Simulation summary

At the HSE06@PBE level, the (010) surface of Ge2N2O in Cc (8.1 Å film) shows an electron affinity of 4.35 eV.
According to GGA-PBE, SrRu2As2(100) in I4/mmm (4.2 Å film) (remark: doubtful: it includes the strain energy of another functional's geometry) has a surface energy of 1.30 J/m².
According to GGA-PBEsol, orthorhombic lanthanum indate(100) in Pnma (8.9 Å film) has a mean distance to the nearest neighbour of 2.163 Å, a distance between the film's outermost nuclei of 7.663 Å and a shortest distance between two atoms of 2.074 Å.
According to SevenNet-l3i5 (machine-learned potential), a neutral sodium monovacancy (site 4 of 7) in Na7Al3O8 in P-1 (36-atom cell, from the pure elements) has a formation energy of 2.91 eV.
At the GGA-PBEsol level, Nb substituting for Zr in ZrVN2 in P-3m1 (under -4.5% of biaxial strain in the (0001) plane (on the ordered crystal's own axes), 1 in 9) shows a density of states within about 0.4 eV of the Fermi level of 0.518 states/eV per atom.
According to GGA-PBEsol, cadmium-site antimony in a sheet of cadmium(II) chloride (25% Sb) has a net spin moment of the cell of 1 μB and a largest spin moment on one atom of 0.364 μB.
At the GGA-PBE level, a neutral rhenium-on-molybdenum antisite defect in MoRe in R-3m (32-atom cell) shows a mean outward shift of the defect site's first shell of neighbours of -0.022 Å and a largest shift of a host atom of 0.023 Å.
According to DFT-LDA, the (11-20) surface of Zn2SSe in R3m (7.8 Å film) has an electron affinity of 3.54 eV.
At the r²SCAN level, TiMoN(110) in I4_1md (7.4 Å film) (remark: doubtful: it includes the strain energy of another functional's geometry) shows a surface energy of 2.89 J/m².
At the optB88-vdW level, a two-dimensional crystal of Hf4S3Se5 in Cm (1 layer) shows a hole mass (harmonic mean over directions) of 0.189 m_e.
At the PBE+D3(BJ) level, a neutral S-on-Mo antisite (next to 5 S and 1 Se) in W2Mo2S5Se3 in Pm (24-atom cell) shows a calculated widest gap near the Fermi level of 0.340 eV and a calculated gap between filled and empty levels of 0.000 eV.
At the r²SCAN level, Al5Ga3As4Sb4 in Pm shows an electron effective mass of 0.09 electron masses.
According to GGA-PBE, CdZnO2(010) in Cm (3.4 Å film) has an electron affinity of 4.20 eV.
According to GGA-PBE, niobium subcarbide(11-20) in P-3m1 (7.8 Å film) has a density of states within about 0.2 eV of the Fermi level of 0.627 states/eV per atom.
According to GGA-PBE, a film with its surfaces parallel to the (010) planes of YScInN3 (about 7 Å thick (on the ordered crystal's own axes), with Ga for the outermost Y) has a mean distance to the nearest neighbour of 2.214 Å, a height between the outermost atoms of 4.665 Å and a distance from a replaced site to the nearest atom of the rest of the film of 2.106 Å.
According to GGA-PBE, ScInN2(100) in C2/m (4.8 Å film) has a work function of 3.13 eV.
According to r²SCAN, Al12P9SbAs2 in Cm (remark: doubtful) has an electron effective mass of 0.32 electron masses.
At the PBEsol+SOC level, BaCaRe2H18 in P-3m1 shows a hole mass (harmonic mean over directions) of 0.556 m_e.
At the GGA-PBEsol level, TaMo(100) in Cmmm (11.2 Å film) shows a mean distance to the nearest neighbour of 2.680 Å, a distance between the film's outermost nuclei of 9.476 Å and a shortest distance between two atoms of 2.611 Å.
According to r²SCAN, MoAlSi in P3_212 has a formation energy of -0.41 eV per atom.
According to PBE+D3(BJ), TaRhTe4 in Pmn2_1 has a formation energy of -0.40 eV per atom.
At the GGA-PBE level, LiPbOI(010) in C2/m (8.1 Å film) shows a surface energy of 0.19 J/m².
According to r²SCAN+D3(BJ), Hf2ZrS4Se2 in C2/m has a lattice constant a of 13.55 Å, a lattice constant b of 3.680 Å, a lattice constant c of 8.745 Å and a β of the conventional cell of 105.3 °.
According to GGA-PBEsol, Cu substituting for Co (next to 2 Co, 2 Fe, 2 Mn and 6 Ni) in MnFeCo2Ni4 in Pmm2 (25% Cu) has a lattice constant a of 3.502 Å, a lattice constant b of 3.474 Å, a lattice constant c of 7.064 Å, a mean distance from the doped site to its 12 nearest neighbours of 2.488 Å and a change in volume per atom of 0.633 %.
According to SevenNet-l3i5+D3(BJ) (machine-learned potential), a neutral oxygen monovacancy (next to 1 Ge, 1 Si and 1 Sn) in SnGeSi2O8 in Immm (36-atom cell, from the pure elements) has a formation energy of 3.68 eV.
According to HSE, aluminium hydride in Pnnm has a calculated widest gap near the Fermi level of 4.347 eV and a calculated gap between filled and empty levels of 4.347 eV. When AlH3 (R-3c) is measured, the optical gap is 3.72 eV (powder, UV-vis diffuse reflectance absorption edge).
At the HSE06@PBE level, a sheet of Zr3Se2S4 in P-1 (2 layers) shows an electron affinity of 4.79 eV.
At the GGA-PBE level, Ga4C3 in R-3m (remark: doubtful: the gap is so narrow that the bands may be inverted) shows a hole mass (harmonic mean over directions) of 0.361 m_e.
At the GGA-PBEsol level, InGa3P2Sb2 in Fmm2 (remark: doubtful) shows an elastic Debye temperature of 288.0 K.
According to GGA-PBEsol, the (11-20) surface of hexagonal-diamond Ge in P63/mmc (10.0 Å film, hydrogen-capped) has an electron affinity of 3.38 eV.
At the HSE06@PBE level, MgZnSi2O6 in R3 shows a calculated band gap of 6.28 eV.
At the HSEsol level, SnGe2Si7 in Cm shows a calculated widest gap near the Fermi level of 0.590 eV and a calculated gap between filled and empty levels of 0.590 eV.